Formula	Space group	System	Theory	Remark	Result	observed
C7H3ClN2O2	P-1, triclinic	external pressure of 3 GPa	HSE06+D3(BJ)	-	computed direct band gap 3.578 eV	-
chrysene (C18H12)	-	external pressure of 2 GPa	HISS	-	computed direct band gap 3.294 eV; hole conductivity effective mass (directional harmonic mean) 1.487 m_e	C18H12 (C2/c) at ambient pressure: optical gap = 3.3 eV (20 K, transmission EELS)
CdZn4O5	I4/mmm	-2% biaxial strain in the (001) plane	HSE	-	computed direct band gap 3.354 eV	-
AgAuCl4	C2/m	+1.5% uniaxial strain along [001]	optB88-vdW	-	computed direct band gap 1.050 eV	-
TlBiCl6	R-3m	-	HSE	-	computed direct band gap 1.925 eV	-
scandium(III) sulfide	Fddd, orthorhombic	uniaxially strained by +1.6% along [001]	HSE	-	computed direct band gap 2.007 eV; hole conductivity effective mass (directional harmonic mean) 0.512 m_e; energy relative to the unstrained structure 1.844 meV per atom; uniaxial normal stress (compression negative) 1.722 GPa	unstrained Sc2S3 (Fddd): band gap = 2.8 eV
Mg2SnGe2O8	C2/m	-	GW (G₀W₀@r2SCAN)	-	computed direct band gap 5.645 eV	-
In3Ga5As8	R3m, rhombohedral	-	HSE	-	computed direct band gap 0.585 eV	-
Sr4SeTe3	Cmmm, orthorhombic	-	HSE	-	computed direct band gap 2.490 eV; hole conductivity effective mass (directional harmonic mean) 0.379 m_e	-
bismuth tungstate	Aea2, orthorhombic	-	DD-RSH-CAM	-	computed direct band gap 4.212 eV	-
Zr3TiO8	P-43m, cubic	-	HSE12	-	computed direct band gap 5.740 eV	-
Al2B3P4As	R3m, rhombohedral	(0001) biaxial strain, ε_∥ = -3%, ε_⊥ = 0	HSE	-	computed direct band gap 2.200 eV	-
Rb2ZrBr6	Fm-3m, cubic	-	HSE	-	computed direct band gap 3.929 eV	-
SnS2O8	C2/m	at 1 GPa	HSE	-	computed direct band gap 4.851 eV; hole conductivity effective mass (directional harmonic mean) 4.410 m_e	-
C8H4I2O2	C2/c, monoclinic	-	HSE06+D3(BJ)	-	computed direct band gap 4.374 eV	-
silver thioarsenate	Pmn21, orthorhombic	external pressure of 0.5 GPa	HSE	-	computed direct band gap 1.734 eV	-
Sc2In2N3F3	C2, monoclinic	-	PBEsol0	-	computed direct band gap 3.792 eV; median photon energy hν for optical transitions 7.717 eV	-
trigonal selenium	P3221, trigonal	-	r²SCAN	doubtful: it relaxed to a cell whose proportions differ from the given one's by over 8%	computed direct band gap 1.540 eV	smallest direct gap = 1.95 eV (at an unstated temperature)
r-boron nitride	R3m, rhombohedral	external pressure of 4.5 GPa	B3LYP	-	computed direct band gap 6.522 eV	BN (hexagonal (layered), P63/mmc): smallest direct gap = 6.42 eV (film, 300 K, photocurrent excitation spectroscopy)
TiPt2Se5Te	Cm	on the lattice of ZrPt2Se5Te	LAK	-	computed direct band gap 0.479 eV	-
Sr2ZnPAs	Cmc21, orthorhombic	external pressure of 4 GPa	HSE	-	computed direct band gap 1.442 eV; median photon energy hν for optical transitions 4.427 eV	-
Mg3BN3	P4/mmm	-	TASK	-	computed direct band gap 1.745 eV	-
Sr2CaBr6	C2/m, monoclinic	uniaxially strained by -0.75% along [001]	GLLB-SC	-	computed direct band gap 7.707 eV	-
AgNaIn2Te4	I-42m, tetragonal	-	AM05	-	computed direct band gap 0.285 eV	-
2H β-gallium selenide	-	uniaxial ε_[11-20] = +2%, ε_⊥ = 0	SCAN0	-	computed direct band gap 2.559 eV	unstrained GaSe (P63/mmc): smallest direct gap = 1.97 eV (powder, diffuse reflectance)
rutile manganese dioxide	-	-0.75% equibiaxial strain in (001)	r²SCAN	-	computed direct band gap 0.408 eV	unstrained MnO2 (P42/mnm): band gap = 0.26 eV (powder)
Ga7AlSe5S3	P3m1	at 2 GPa	DD-r2SCANH	-	computed direct band gap 2.495 eV	-
HfSnO4	Pm, monoclinic	-	HSE	doubtful: the cells may differ in a second way, such as a distortion that only some of them made, so their differences needn't come from the stated change	computed direct band gap 3.901 eV; hole conductivity effective mass (directional harmonic mean) 1.292 m_e	-
C10H14O4Pt	P-1	-2.4% biaxial strain in the (001) plane	r2SCAN+rVV10	-	computed direct band gap 2.594 eV	-
C10H8I2N2Pt	C2/c, monoclinic	external pressure of 2 GPa	r2SCAN+D3(BJ)	-	computed direct band gap 1.698 eV	-
Ag4SnGeS6	Cm, monoclinic	external pressure of 8 GPa	r²SCAN	-	computed direct band gap 0.500 eV	-
cubic cesium lead chloride	-	uniaxial ε_[110] = +3%, ε_⊥ = 0	r²SCAN	-	computed direct band gap 2.493 eV	-